First-principles data

| crystal | symmetry | case | functional | remark | result | expt. |
|---|---|---|---|---|---|---|
| LaAs2 | P21/c | (001) surface, 5.1 Å film | HISS+SOC | - | calculated E_gap 0.59 eV | - |
| monoclinic Al6In3BC2 | C2/m, no. 12 | - | LDA | doubtful: it includes the strain energy of another functional's geometry | mixing energy relative to InAl2C and InAl2B in the R-3m structure 1.477 meV atom⁻¹ | - |
| Bi2SSe2 | Pnma | (001) surface, 11.5 Å film | HSE06 | - | ⟨d_NN⟩ 2.657 Å; geometric slab thickness excluding atomic radii 10.64 Å; minimum nearest-neighbour distance 2.543 Å | - |
| (0 1 0) orthorhombic HfSr2Te4 surface | Pbam, no. 55 | film 6.6 angstroms in thickness | HSE06 | - | electron affinity χ 3.50 eV | - |
| tetragonal RhCaSi | P4/nmm, no. 129 | arsenic atom occupying a silicon lattice site, substituted fraction x = 1/8 | BEEF-vdW | - | average DOS within approximately ±0.4 eV of the Fermi level 0.539 states/eV per atom | - |
| cubic InNaFr2Br6 | Fm-3m, no. 225 | neutral indium self-interstitial, 30-atom simulation cell, with respect to the elemental phases | r²SCAN | - | formation energy E_f 2.32 eV | - |
| (1 0 1) tetragonal RhNb surface | P4/mmm, no. 123 | film 11.4 angstroms in thickness | r2SCAN+D3(BJ) | doubtful: the cells may differ in a second way, such as a distortion that only some of them made, so their differences needn't come from the stated change | work function φ 4.26 eV | - |
| triclinic Al2Fe3Si3 | P-1, no. 2 | zinc atom occupying an aluminum lattice site (15-fold site), substituted fraction x = 1/8 | HSE06 | - | calculated maximum bandgap in the neighbourhood of the Fermi energy 0.715 eV; calculated energy gap between occupied and unoccupied states 0.000 eV | undoped Al2Fe3Si3 (P-1): band gap 0.18 eV (polycrystal, Arrhenius plot of resistivity) |
| La2Pt4CuSi3 | C222 | Ge substituting for Si (5-fold site), 1 in 9 | SevenNet-0 (machine-learned potential) | - | energy of substitution 0.35 eV | - |
| Mg2SnZnO4 | Pm | Al substituting for Sn, 1 in 4 | HSE06 | - | calculated maximum bandgap in the neighbourhood of the Fermi energy 2.466 eV; calculated energy gap between occupied and unoccupied states 0.000 eV | - |
| orthorhombic WCa2SrN4 | Pmn2_1, no. 31 | neutral strontium vacancy defect, 32-atom simulation cell, with respect to the elemental phases | LDA | doubtful: it includes the strain energy of another functional's geometry | formation energy E_f 6.66 eV | - |
| tetragonal Co5AlPt2Ir4 | I4/mmm, no. 139 | - | PET-OMat-S (machine-learned potential) | - | G_VRH 112.6 GPa; Young's modulus (Voigt–Reuss–Hill average) 273.6 GPa; maximum zone-centre phonon frequency ω_max of the modelled cell 329.2 cm-1; mixing energy relative to Ir2PtAl3 and Ir2PtCo3 in the P4/mmm structure 28.21 meV atom⁻¹; ν_VRH 0.214; polycrystalline P-wave velocity 4.449 km/s | - |
| orthorhombic IrBa | Pnma, no. 62 | - | optB88-vdW | doubtful: it includes the strain energy of another functional's geometry | E_f -0.25 eV atom⁻¹ | - |
| (0 1 0) orthorhombic InMoO4 surface | Cmmm, no. 65 | film 10.2 angstroms in thickness | vdW-DF-C09 | - | net spin moment 0.13 μB per atom | - |
| La2Rh4AuAs3 | P-4m2 | - | HISS | - | average DOS within approximately ±0.4 eV of the Fermi level 0.330 states/eV per atom | - |
| orthorhombic SiGe | Cmc2_1, no. 36 | antimony atom occupying a germanium lattice site (next to 3 Ge and 1 Si), substituted fraction x = 1/18 | HSE06 | doubtful: it includes the strain energy of another functional's geometry | energy of substitution 0.94 eV | - |
| (1 0 1) tetragonal Ni5ZrSc4 surface | P4/mmm, no. 123 | film 12.2 angstroms in thickness | MACE-MPA-0 (machine-learned potential) | - | surface energy per unit area 1.60 J m-2 | - |
| CdHg2ZnS4 | I-42m | - | PBEsol | - | K_0 65 GPa | - |
| Cu4Al3 | R3 | - | HSE06 | - | average DOS within approximately ±0.4 eV of the Fermi level 0.229 states/eV per atom; G_VRH 52.73 GPa; Young's modulus (Voigt–Reuss–Hill average) 137.3 GPa; single-crystal elastic constant C11 188.3 GPa; single-crystal elastic constant C12 82.16 GPa; single-crystal elastic constant C13 66.71 GPa | - |
| tetragonal Al2La3Mg | P4/mmm, no. 123 | nickel atom occupying an aluminum lattice site, substituted fraction x = 1/8 | OFR2 | doubtful: it includes the strain energy of another functional's geometry | energy of substitution 0.50 eV | - |
| tetragonal SnMnTl2Te4 | I-42m, no. 121 | - | optB88-vdW | not the ground state; doubtful: it includes the strain energy of another functional's geometry | E_f -0.22 eV atom⁻¹ | - |
| monoclinic AlCu2BS4 | C2, no. 5 | - | HSE06 | - | volume per atom 16.3 A^3/atom | - |
| (1 1 0) tetragonal YSr4Te5 surface | I4/m, no. 87 | film 14.5 angstroms in thickness | PBEsol | - | calculated E_gap 0.00 eV | - |
| CsSbCl6 | R-3 | neutral Cl vacancy, 32-atom cell | r²SCAN | - | total spin moment m_s of the cell 1.001 μ_B; largest single-site spin moment (m_max) 0.207 μ_B | - |